Computed values

| compound | space group | method | atomic volume [Å³/atom] | expt. |
|---|---|---|---|---|
| Y3Au3Sb4 | I-43d, no. 220 | PBE | 25 | volume = 23.66 Å³/atom (diffraction) |
| K2CoI2Br2 | P-4 | r²SCAN+U | 44 | - |
| Mn5FeGa2 | P-4m2, no. 115 | r2SCAN | 13 | - |
| ScRe5B3 | Fmmm, no. 69 | r2SCAN | 12 | - |
| barium diselenide (BaSe2) | C2/c, no. 15 | PBE | 34 | volume = 33.10 Å³/atom (diffraction) |
| LiCaRhCl6 | R3 | r2SCAN | 24 | - |
| Sr2TiSnO6 | Fm-3m, no. 225 | r²SCANh | 13 | - |
| YPtGe | Amm2, no. 38 | r2SCAN | 21 | - |